First-principles data

Within rSCAN, CsAu [Pm-3m] (at 2 GPa) is found to have a hole conductivity effective mass (directional harmonic mean) of 0.140 m₀.

C18H10Cl2N2O4 [P2_1/c] (P = 2 GPa) was studied in BEEF-vdW, where its cell volume per atom equals 10.0 Å^3/atom. Experimentally, C18H10Cl2N2O4 (P21/c) at ambient pressure has a volume of 10.73 Å³/atom (300 K, diffraction).

Within HSE, Mo3InC2 [P63/mmc] is found to have a cell volume per atom of 13.0 Å^3/atom.

Within GGA-PBEsol, L12 Fe3Pt [Pm-3m] (spins parallel) is found to have a magnetic moment per atom of 2.03 μ_B/atom. In experiments on Fe3Pt (Cu3Au (L1_2) type, ordered, Pm-3m), the saturation moment per atom is 2.2 μB (extrapolated to 0 K, magnetization).

hexalithium uranate (Li6UO6) [R-3m] (under uniaxial strain of +3% in the [1-100] direction) was studied in DD-RSH-CAM, where its calculated direct band gap equals 6.541 eV.

Within HSE, In2SnS [Pmn2_1] (remark: doubtful: it includes the strain energy of another functional's geometry) is found to have a ΔH_f of -0.21 eV/atom.

Within GGA-PBEsol, Nb3P4 [Immm] is found to have a cell volume per atom of 15.0 Å^3/atom.

Within GGA-PBEsol, Co6BSnPb [P4/nmm] is found to have a magnetic moment per atom of 0.24 μ_B/atom.